We ran PET-OMAD-S (machine-learned potential) on ordered Zr2Te2.5S0.5 (C2/m) and found that its ΔHf is -1.09 eV atom⁻¹.
When ScTiFe2C (P4/mmm) is calculated with HSE06 (remark: doubtful: it includes the strain energy of another functional's geometry), the ΔHf is 0.41 eV atom⁻¹.
When ScHfIn (P4/nmm) is calculated with SG4, the ΔHf is -0.22 eV atom⁻¹.
When PtPd7 (Cmmm) (uniaxial [001] strain of +1.5%) is calculated with r2SCAN, the length of lattice vector a is 5.490 Å, the cell length b is 10.99 Å, the unit-cell edge length c is 3.989 Å, the mass per unit volume is 12.97 g/cc, the average distance from each atom to its closest neighbor is 2.740 Å and the smallest first-neighbour distance of palladium is 2.736 Å.
We ran r2SCAN on MgCu2HfTe4 (I-42m) and found that its theoretical Eg (direct) is 1.152 eV.
We ran r2SCAN on LaAg2O4 (I41/a) (biaxially strained by -1.5% in the (001) plane) and found that its V/N is 13.5 Å³ per atom.
We ran rMS-RPBEl on InMnVF6 (P312) (-1.2% uniaxial strain along [11-20]) and found that its net magnetic moment μ is 0.78 μB/atom.
When TiMnCo6 (P4/mmm) is calculated with PBEsol+DMFT, the maximum PM-phase persistent d-shell moment is 2.842 μ_B and the maximum short-time (τ = 0) d-shell moment is 3.248 μ_B.
We ran HSE06 on Ti2ZnN MAX phase and found that its second-order elastic constant C33 is 285.9 GPa, its second-order elastic constant C44 is 94.27 GPa, its Poisson's ratio (Hill) is 0.210, its aggregate compressional wave velocity VP is 7.370 km s⁻¹, its polycrystalline shear wave velocity is 4.467 km s⁻¹ and its Debye temperature ΘD from the average sound velocity is 625.2 K.
When PbZrO3 (Amm2) (+3% [100]/[010] shear strain) is calculated with GW (G₀W₀@HSE06), the theoretical bandgap is 3.99 eV.
We ran r2SCAN on Na2SnBrI3 (I4mm) (under 1.5 GPa) and found that its V/N is 39.6 Å³ per atom.
Experimentally, unstrained ZrH (P42/mmc) has a volume of 13.01 Å³/atom (diffraction). When γ-ZrH (P42/mmc) (+0.8% biaxial strain in the (001) plane) is calculated with LDA, the V/N is 12.5 Å³ per atom.
When ZnIn4P4Te (R3m) is calculated with SCAN (remark: doubtful: it includes the strain energy of another functional's geometry), the ΔHf is -0.35 eV atom⁻¹.
We ran HSE06 on ordered In0.1Ga0.1Al0.8As0.4P0.6 (Pm) (biaxially strained by +1.5% in the (001) plane) and found that its distance from aluminum to the furthest atom in its first coordination sphere is 2.468 Å and its perpendicular strain ε⊥ along the (001) normal is -0.808 %.
We ran rev-vdW-DF2 on PuAl2 (Fd-3m) (remark: not the ground state) and found that its near-Fermi-level density of states (DOS, window half-width ≈ 0.2 eV) is 1.887 states/eV per atom, its spin polarization ratio near the Fermi energy is 73.48 % and its maximum spin magnetic moment on a single atom is 5.178 μ_B.
We ran PET-OMat-S (machine-learned potential) on AlMoN2 (P-3m1) and found that its bulk modulus B0 is 289 GPa.